Simulation summary

Within HSE12s, Zr2VAl3 (R-3m) (+1.2% uniaxial strain along [0001]) is found to have a calculated energy band gap of 0.00 eV. TmLa2O4I (P4/mmm, no. 123) was studied in HSE06 hybrid DFT (remark: doubtful), where its calculated energy band gap equals 3.83 eV. Within r2SCAN+rVV10+SOC, In4AlAs2Sb3 (Imm2) (remark: doubtful: the gap is so narrow that the bands may be crossed or inverted) is found to have a calculated energy band gap of 0.03 eV. cubic double perovskite Sr2AlTaO6 (+3% equibiaxial strain in (110), other strain components zero) was studied in v2-sregTM, where its calculated energy band gap equals 3.58 eV. TaNbCu3Al3 (P4mm, no. 99) (-3% isotropic strain within the (001) plane) was studied in rev-vdW-DF2, where its calculated energy band gap equals 0.00 eV. Cu2TlAlSeS3 (P1, no. 1) was studied in r2SCAN+rVV10+SOC, where its calculated energy band gap equals 0.33 eV. LaIr2B2N (I4/mmm, no. 139) (under uniaxial strain of +1.6% in the [001] direction, other dimensions fixed) was studied in HSE03, where its calculated energy band gap equals 0.00 eV. Within DFT (PBEsol), Si2CGe (I-42d) is found to have a calculated energy band gap of 0.39 eV. BaZnOSe (Cmcm, no. 63) (with the lattice vectors of BaZnOS) was studied in EV93, where its calculated energy band gap equals 2.40 eV. Re5Ga (Cmmm, no. 65) (+3% isotropic strain within the (100) plane) was studied in DFT (PBEsol), where its calculated energy band gap equals 0.00 eV. YLu5WO12 (P1) was studied in HSE06 hybrid DFT, where its calculated energy band gap equals 4.37 eV. YAgTe2 (P-421m) was studied in DD-r2SCANH, where its calculated energy band gap equals 1.65 eV. Within HSE06+D3, VNbO5 (P4/nmm) is found to have a calculated energy band gap of 2.99 eV. Within PBEsol+D3, BaAuZn2Ga (I4mm, no. 107) is found to have a calculated energy band gap of 0.00 eV. Nb6IrPd (I4/mmm) was studied in HSE12s, where its calculated energy band gap equals 0.00 eV. Within evGW0@r2SCAN, ScVO4 (C2/m) is found to have a calculated energy band gap of 4.61 eV. As measured, ScVO4 (I41/amd) has an optical gap of 3.49 eV (77 K, lowest band of the luminescence excitation spectrum). Within HSE06 hybrid DFT, K2Mg2SbP (P4mm, no. 99) (1/1 superlattice) is found to have a calculated energy band gap of 1.82 eV. Within HISS, T′-La2CuO4 (+3% equibiaxial strain in (110), other strain components zero) is found to have a calculated energy band gap of 0.00 eV. RbPCl3F (P1, no. 1) was studied in SCAN0, where its calculated energy band gap equals 5.69 eV. TiO2 (I4/mmm, no. 139) was studied in GW (G0W0@r2SCAN), where its calculated energy band gap equals 5.83 eV. As measured, TiO2 (anatase, I41/amd) has a band gap of 3.29 eV. Within DFT-LDA, In5GaSb6 (C222, no. 21) is found to have a calculated energy band gap of 0.00 eV. Zn2SiO4-III (Pnma, no. 62) (-0.5% isotropic strain within the (010) plane) was studied in DD-PBE0, where its calculated energy band gap equals 6.30 eV. Measurements on unstrained Zn2SiO4 (willemite, R-3) find a band gap of 5.4 eV. HfS2 (R-3m, no. 166) (at 1 GPa) was studied in HSE06+D3, where its calculated energy band gap equals 1.67 eV. In experiments on HfS2 (P-3m1) at ambient pressure, the band gap is 1.96 eV. CsZnI3 (Cmc21, no. 36) (at 3 GPa) was studied in DFT-LDA, where its calculated energy band gap equals 2.65 eV.